Calculated properties

| Crystal | Symmetry | System | Method | Remark | Result | lab value |
|---|---|---|---|---|---|---|
| monoclinic ordered Ge₀.₅Si₀.₅O₂ | C2 | under uniaxial strain of -1.5% in the [001] direction | rigid-ion Morse (force field) | - | volume 17.3 Å³ per atom | - |
| tetragonal potassium trifluorocobaltate(II) | P4/mmm | - | PBEsol | - | volume 13.0 Å³ per atom | KCoF3 (Pm-3m): volume = 13.49 Å³/atom (diffraction) |
| tetragonal C1 Fe1 O2 Sr1 | P4/mmm | - | revTPSS | - | magnetic moment 0.34 μB per atom | - |
| tetragonal Ga1 N6 Sc2 Y3 | P4mm | - | revPBE | doubtful: it includes the strain energy of another functional's geometry | formation energy -1.51 eV per atom | - |
| ordered AlSe₀.₅S₀.₅ | - | sheet, both in-plane lattice constants changed by +2% | LDA | without LO-TO splitting | highest zone-center phonon 469 cm⁻¹ | - |
| orthorhombic Co3 Pd2 Ru1 Si3 | Amm2 | [001]–[100] shear strain: +1.5% | PBEsol | - | magnetic moment 0.23 μB per atom | - |
| tetragonal Ag1 I2 In1 | I4/mcm | -1% (110) biaxial strain | PBEsol | - | volume 30.9 Å³ per atom | - |
| tetragonal Al2 Ga1 Sb4 Ti1 | P4̄m2 | - | PET-OMat-S (machine-learned potential) | - | volume 30.7 Å³ per atom | - |
| alpha-tungsten diphosphide | - | under uniaxial strain of +1.6% in the [010] direction | PBEsol | - | longest distance from P to its first shell of neighbours 2.762 Å; mean transverse strain -0.273 % | - |
| Y2Sc5InN8 | P4/mmm | - | r2SCAN | - | elastic constant C33 367.6 GPa; elastic constant C44 146.4 GPa; Poisson's ratio (Hill average) 0.212; longitudinal speed of sound in a polycrystal 8.495 km/s; transverse speed of sound in a polycrystal 5.133 km/s; elastic Debye temperature 729.3 K | - |
| klockmannite CuSe | P63/mmc | +1% biaxial strain in the (0001) plane | PBEsol | - | calculated band gap 0.00 eV | - |
| trigonal C1 Hf1 N5 Ti5 | P3m1 | - | GFN1-xTB (tight binding) | - | shear modulus (Hill average) 112.1 GPa; Young's modulus (Hill average) 288.4 GPa; elastic constant C11 380.7 GPa; elastic constant C12 157.6 GPa; elastic constant C13 144.0 GPa; elastic constant C33 371.5 GPa | - |
| rhombohedral Mg5 O7 Zn2 | R3̄m | - | PBEsol | - | electron effective mass 0.32 electron masses | - |
| ScBa2TaO6 | P4/mmm | - | PBEsol | doubtful | hole mass (harmonic mean over directions) 0.771 m_e | - |
| orthorhombic P2 Te3 | Pnma | -3% (100) biaxial strain | LDA | - | calculated band gap 0.00 eV | - |
| MgSn3O4 | - | sheet | r2SCAN | doubtful | ionization energy 5.66 eV | - |
| hexagonal Ni2 O1 S1 | P6̄m2 | pressure: 10 GPa | PET-OMat-S (machine-learned potential) | - | volume 11.6 Å³ per atom | - |
| TaNbMo3 | Cm | - | PET-MAD-S 1.6 (machine-learned potential) | - | volume 16.6 Å³ per atom | - |
| InAl7 | P4/mmm | - | PET-OMAD-S (machine-learned potential) | - | bulk modulus 73 GPa | - |
| K3BiCl6 | Fm-3m | - | r2SCAN | - | calculated band gap 4.49 eV | - |
| tetragonal lanthanum copper oxyselenide | P4/nmm | - | HSEsol | - | calculated smallest direct gap 2.666 eV | band gap = 2.8 eV (direct) |
| AsF5 | I4/m | +1% biaxial strain in the (001) plane, other dimensions held | GW (G0W0 from PBE) | - | calculated smallest direct gap 7.901 eV | - |
| tetragonal ordered Ge₀.₅Sn₀.₅S | P4mm | pressure: 2 GPa | rev-vdW-DF2 | - | change in volume -5.919 % | - |
| KCu2VSe4 | Ama2 | - | PBEsol | doubtful | electron effective mass 2.78 electron masses | - |
| hexagonal Au2 B1 C2 Ga1 | P6̄m2 | - | LDA | - | density of states within about 0.2 eV of the Fermi level 0.265 states/eV per atom | - |
| spinel cadmium gallium oxide | - | -1% (001) biaxial strain | HSE06@PBE | - | calculated smallest direct gap 3.344 eV | unstrained CdGa2O4 (Fd-3m): band gap = 3.5 eV (powder, diffuse reflectance) |
| HgCuC2O6 | R-3 | - | MACE-MPA-0 (machine-learned potential) | - | volume 11.2 Å³ per atom | - |
| γ-titanium monoaluminide | - | - | PBE | - | density 3.831 g/cm³; mean distance to the nearest neighbour 2.824 Å; lattice constant a 2.824 Å; lattice constant c 4.069 Å; mean distance from the Ti site to its 12 nearest neighbours 2.842 Å | TiAl (tetragonal P4/mmm): a = 2.831, c = 4.067 Å (phase in multiphase Ta-doped Ti-Al alloy, XRD Rietveld refinement); TiAl (γ, tetragonal, P4/mmm): density = 3.84 g/cm³ |
| rhombohedral gallium(III) antimonide | R3̄m | pressure: 2 GPa | PBEsol | - | volume 22.2 Å³ per atom | - |
| trigonal Cu1 Ir3 Ni2 | P3m1 | - | PBEsol | - | volume 12.7 Å³ per atom | - |
| tetragonal Al1 Cu3 | P4/mmm | under uniaxial strain of -1.5% in the [001] direction | EAM (force field) | - | lowest optical phonon at the zone centre (negative if imaginary) 165.4 cm⁻¹ | - |
| tetragonal ditantalum pentoxide | I4/mmm | - | PBE | - | volume 19.3 Å³ per atom | Ta2O5 (Pmmm): volume = 12.73 Å³/atom (diffraction) |